Simulation summary

Al3Ga2PAs4 (Imm2), at 1 GPa | HSE | mean atomic volume: 22.1 A^3/atom
C54 TiGe2 (Fddd), -1% biaxial strain in the (001) plane | MS-PBEl | mean atomic volume: 15.6 A^3/atom [observed: unstrained TiGe2 (Fddd): volume 15.97 Å³/atom (diffraction)]
hexagonal Zr<sub>2</sub>AgAuZn<sub>2</sub> (P-6m2) | GGA-PBEsol | mean atomic volume: 17.2 A^3/atom
tetragonal SrLi<sub>2</sub>O<sub>2</sub> (I4<sub>1</sub>/amd) | BEEF-vdW | mean atomic volume: 14.2 A^3/atom
LaY5Sc2O12 (P1) | MACE-MPA-0 (machine-learned potential) | mean atomic volume: 14.8 A^3/atom
orthorhombic GaAlAsSb (Pmm2), pressurized to 4.5 GPa | GAM | mean atomic volume: 25.6 A^3/atom
Tl3TaTe4 (I-43m) | GGA-PBEsol | mean atomic volume: 34.3 A^3/atom
trigonal BaMg<sub>5</sub>P<sub>4</sub> (P-3m1), +2.25% axial strain in the [1-100] direction | GGA-PBEsol | mean atomic volume: 22.0 A^3/atom
orthorhombic Cs<sub>2</sub>Li<sub>4</sub>BiSb (Pmm2) | HSEsol+SOC | mean atomic volume: 31.5 A^3/atom
Be3PbS3Se (P3m1) | r²SCAN | mean atomic volume: 18.9 A^3/atom
hexagonal Nb<sub>4</sub>AuGaC<sub>2</sub> (P-6m2) | r²SCAN | mean atomic volume: 14.7 A^3/atom
TiWS3Se (P3m1) | rVV10 | mean atomic volume: 19.8 A^3/atom